When PtAu in R-3m, #166 is calculated with SG4, the density of states within about 0.2 eV of the Fermi level is 0.612 states/eV per atom and the mean Fermi velocity is 6.271 10⁵ m/s.
When Sn3WS2Se3 in P3m1, #156 is calculated with rVV10 (remark: without LO-TO splitting), the highest zone-center phonon frequency is 330 cm-1.
We ran PBEsol on NiCo4 in I4/m, #87 and found that its density of states within about 0.4 eV of the Fermi level is 1.109 states/eV per atom, its spin polarisation near the Fermi level is -59.82 %, its highest zone-centre vibration of the computed cell is 270.0 cm⁻¹ and its largest spin moment on one atom is 1.661 μB.
We ran LDA on CaRhCoP2 in I-4m2, #119 (+3% shear strain between [110] and [001]) and found that its density of states within about 0.2 eV of the Fermi level is 0.749 states/eV per atom, its spin polarisation near the Fermi level is 3.27 % and its largest spin moment on one atom is 0.471 μB.
When Sb2OSSe in C2/m is calculated with rVV10, the mean electron effective mass is 0.27 m_e.
We ran HSE06 on HfTi2Au in P4/mmm, #123 (on the lattice of HfZr2Au) and found that its calculated band gap is 0.00 eV.
When Sn4SSeTe2 in R-3m, #166 (at 6 GPa) is calculated with LDA (remark: without LO-TO splitting), the highest zone-center phonon frequency is 218 cm-1.
We ran optB88-vdW on InS in R-3m and found that its calculated band gap is 0.68 eV. In experiments on InS (Pnnm), the band gap is 1.9 eV (single crystal, 300 K, optical measurements).
We ran SevenNet-0 (machine-learned potential) on VRu3B in Pm-3m, #221 and found that its formation energy is -0.03 eV/atom.
When β-WB in Cmcm (+2.4% uniaxial strain along [010]) is calculated with r2SCAN-L, the density of states within about 0.2 eV of the Fermi level is 0.417 states/eV per atom, the mean Fermi velocity is 6.533 10⁵ m/s, the energy relative to the unstrained cell is 5.408 meV/atom and the uniaxial stress, positive in tension is 6.977 GPa.
When HfZrGe2O8 in Cmmm, #65 is calculated with r2SCAN0, the calculated band gap is 4.35 eV.
We ran PBEsol on LaAl3 in Pm-3m, #221 (remark: doubtful) and found that its density of states within about 0.2 eV of the Fermi level is 0.465 states/eV per atom and its mean Fermi velocity is 5.865 10⁵ m/s.